Calculated properties

With DD-RSH-CAM, we obtain for tetragonal Pb₃O₄ (red lead) [P4₂/mbc, No. 135] a calculated largest eigenvalue gap in the neighborhood of the Fermi level of 2.543 eV and a calculated occupied-unoccupied gap of 2.543 eV. When it is measured, the band gap is 2.1 eV (powder, optical). Calculations on monoclinic ordered Zr₀.₅Hf₀.₅S₁.₅Se₀.₅ [Cm, No. 8] with r2SCAN+D3(BJ) yield an average distance from Se to its 3 nearest neighbors of 2.672 Å. With hybrid DFT (HSE06), we obtain for a neutral Al vacancy (V_Al) (next to 4 Cu and 4 Ni) in orthorhombic Ni₃CuAl₄ [Pmmm, No. 47] (32 atoms per supercell) a density of states N(E) averaged over approximately EF ± 0.4 eV of 0.264 states/eV per atom. Calculations on hexagonal HfNbCS [P6̄m2, No. 187] with PET-OMat-S (machine-learned potential) yield a mean atomic volume of 14.4 Å³ per atom. Calculations on a (001) surface slab of Ni₂PtF₈ (slab thickness of about 8 Å, indexed in the ordered cell, F atoms nearest the surface replaced with H) with DFT (r2SCAN) yield an electron affinity of 4.33 eV. Calculations on orthorhombic CaMgSb₂ (100) [Pmmn, No. 59] (8.7 Å slab) with DFT (r2SCAN) yield a VBM depth below vacuum of 3.86 eV. With r2SCAN+D3(BJ), we obtain for the (010) surface of PdCu5Zn6 [Cmmm] (11.4 Å film) a surface energy of 1.95 J/m^2. With r2SCAN+D3(BJ)+SOC, we obtain for tetragonal Cs₂AuBr₇ [I4/mmm, No. 139] a calculated electronic band gap of 1.48 eV.